Simulation summary

DFT (PBEsol) predicts that BaAgAl₂Si (space group Imm2) (in the unit cell of BaMgAl₂Si) has a density of states within about 0.2 eV of the Fermi level of 0.304 states/eV per atom. r²SCAN+rVV10 predicts that Hf₄NiAl (space group I422) has a calculated band gap of 0.00 eV. HSE06 hybrid DFT predicts that CuScTe₂ (space group R3m) has a volume of 30.7 Å³ per atom. r2SCAN meta-GGA predicts that Cd₄SnSe₅ (space group I4/mmm) (remark: without LO-TO splitting) has a top optical phonon of 164 cm⁻¹. DFT (PBEsol) predicts that NaCl-type tin arsenide (pressure: 1 GPa) has an elastic constant C44 of 22.93 GPa, a Poisson's ratio (Hill average) of 0.297, a longitudinal speed of sound in a polycrystal of 4.274 km/s, a transverse speed of sound in a polycrystal of 2.295 km/s and an elastic Debye temperature of 268.1 K. When SnAs (Fm-3m) at ambient pressure is measured, the Debye temperature is 204 K (single crystal, calorimetric, T^3 term of low-temperature specific heat). DFT (PBEsol) predicts that Cd₂Hg₂SSe₃ (space group P3m1) has a shear modulus (Hill average) of 14.62 GPa, a Young's modulus (Hill average) of 40.19 GPa, an elastic constant C11 of 73.65 GPa, an elastic constant C12 of 46.22 GPa, an elastic constant C13 of 38.92 GPa and an elastic constant C33 of 84.47 GPa. r2SCAN meta-GGA gives NiCuAl₂ (space group I4̄m2) a density of states within about 0.2 eV of the Fermi level of 0.302 states/eV per atom and a mean Fermi velocity of 7.187 10⁵ m/s. PBEsol+SOC predicts that NbCu₂Pt (space group P4/mmm) (remark: doubtful: it includes the strain energy of another functional's geometry) has an energy of formation of 0.01 eV per atom.